First-principles data

| crystal | symmetry | measured | theory | calculated VBM–CBM gap [eV] |
|---|---|---|---|---|
| monoclinic PbSnCl4 | P2_1/m | - | r2SCAN+rVV10 | 3.6 |
| tetragonal strontium gallium tantalate | I4/m | - | HSE06 | 5.7 |
| rhombohedral SrGeF | R-3m | - | DD-r2SCANH with spin-orbit coupling | 1.4 |
| Ba2H3Br | P-3m1 | - | HSE06 | 3.1 |
| orthorhombic LiMg2In2 | Cmcm | - | r2SCAN | 0.0 |
| monoclinic LaGe2O5F | Cm | - | HSE06 | 6.0 |
| defect pyrochlore thallium metaniobate | - | - | HSE06 | 1.1 |
| triclinic LiHB2O4 | P1 | - | HSE06 | 7.5 |
| Li2CuUO4 | I4/mmm | - | r2SCAN+U | 1.0 |
| In2GeP2 | R3m | - | r2SCAN | 0.4 |
| LiGaCl4 | I-4 | - | r2SCAN+rVV10 | 5.3 |
| trigonal Li2UF6 | P321 | - | r2SCAN+U | 1.9 |
| orthorhombic KMoSbO6 | Ima2 | - | HSE06 | 3.9 |
| AlB2-type BaGa2 | P6/mmm | - | r2SCAN | 0.0 |
| orthorhombic Rb2RhH7 | Fmm2 | - | HSE06 | 4.7 |
| cubic strontium metagermanate | Pm-3m | band gap = 2.7 eV (cubic perovskite) | DD-RSH-CAM with spin-orbit coupling | 3.3 |